[PET-OMat-S (machine-learned potential)] Li₃GaH₆ [C2/m, #12]: formation energy = -0.2 eV per atom
[r2SCAN] Sr₂ScIn₃O₈ [R3̄m, #166], keeping the Sr₂In₃GaO₈ lattice (remark: doubtful): hole mass (harmonic mean over directions) = 2.024 m_e
[PBEsol] Na₂CdPbO₄ [P2/m, #10] (remark: doubtful): hole mass (harmonic mean over directions) = 1.660 m_e
[MACE-MPA-0 (machine-learned potential)] ZrScFe7 [Cm]: volume = 14 Å³ per atom
[HSE06] WV₂O₆ [P4₂/mnm, #136], uniaxial [100] strain of -0.75%: largest spin moment on one atom = 1.626 μB; vs measured: unstrained WV2O6 (P42/mnm): ordered moment = 0.9 μB (for V, neutron powder diffraction)
[PBEsol] BaZnSb₂ [P4/nmm, #129], +2.4% (001) biaxial strain: volume = 30 Å³ per atom
[PBEsol] NaCuSe [Cmme, #67], (001) in-plane biaxial strain of +2%, no out-of-plane cell relaxation: calculated band gap = 1.6 eV
[PBEsol] Bi₂YS₄Cl [C2/m, #12]: lowest optical phonon at the zone centre (negative if imaginary) = 37.46 cm⁻¹
[HSE06] BaAgCl6 [C2/m]: density of states within about 0.2 eV of the Fermi level = 0.204 states/eV per atom
[GLLB-SC] Mg₃P₂ [C2/m, #12], -2.4% (001) biaxial strain: calculated smallest direct gap = 3.320 eV; vs measured: unstrained Mg3P2 (Ia-3): band gap = 1.6 eV (approximate value)
[PBEsol] Pb₃CdSnTe₅ [R3m, #160], (0001) in-plane biaxial strain of +1.6%, no out-of-plane cell relaxation: hole mass (harmonic mean over directions) = 0.186 m_e, energy relative to the unstrained cell = 4.951 meV/atom, mean in-plane stress, positive in tension = 1.567 GPa
[HSE06] Sn₂ZrS₆, two-dimensional (2D) nanosheet (remark: doubtful: it includes the strain energy of another functional's geometry): formation energy = -0.8 eV per atom